According to DFT (PBE), Ni substituting for Li in LiPt2Sn [P63/mmc] (1 in 8) has a density of states within about 0.4 eV of the Fermi level of 0.506 states/eV per atom. According to PET-MAD-S 1.6 (machine-learned potential), As1 B1 In1 P1 [P3m1] has a volume of 19.3 Å³/atom. According to DFT (r2SCAN), Ta replacing Nb (next to 2 C and 4 N) in C1 N4 Nb2 Ti3 [Cm] (x_Ta = 16.7%) has a density of states within about 0.4 eV of the Fermi level of 0.387 states/eV per atom. According to DFT (PBEsol), Ga3 Pt2(0001) [P-3m1] (5.2 Å thick) has a density of states within about 0.2 eV of the Fermi level of 0.398 states/eV per atom. According to DFT (PBEsol), Cd substituting for Ga (site 3 of 5) in In3Ga5N8 [P3m1] (1 in 15) has a substitution energy of 3.19 eV. At the DFT (PBEsol) level, Al5PAs4 [I-4] (remark: doubtful) shows an electron effective mass of 0.31 m_e. According to MACE-MPA-0+D3(BJ) (machine-learned potential), SrZrO3 [Imma] has a volume of 14.2 Å³/atom. As measured, SrZrO3 (Pnma) has a volume of 13.79 Å³/atom (diffraction). According to DFT (PBE), the (11-20) surface of AlB2-type ZrB2 [P6/mmm] (9.4 Å film) has a work function of 3.90 eV. Experimentally, ZrB2 (P6/mmm) has a work function of 3.7 eV (probably effective work function, thermionic emission). According to DFT (PBEsol), ε-TaN [P-62m] has a volume of 11.2 Å³/atom. Experimentally, it has a volume of 11.34 Å³/atom (diffraction). According to LAK, a neutral vacancy on the Zr sublattice in C14 ZrAl2 [P6_3/mmc] (36-atom supercell) has a density of states within about 0.4 eV of the Fermi level of 0.320 states/eV per atom. According to hybrid DFT (HSE06), a neutral vacancy on the Al sublattice (next to 3 C and 2 O) in Al2 C1 O1 [P-6m2] (32-atom supercell) has a calculated widest gap near the Fermi level of 1.243 eV and a calculated gap between filled and empty levels of 0.000 eV. At the SevenNet-0 (machine-learned potential) level, a neutral vacancy on the Se sublattice (site 3 of 3) in a sheet of ordered GeS0.5Se1.5 (36-atom supercell, referenced to the pure elements) shows a formation energy of 0.00 eV.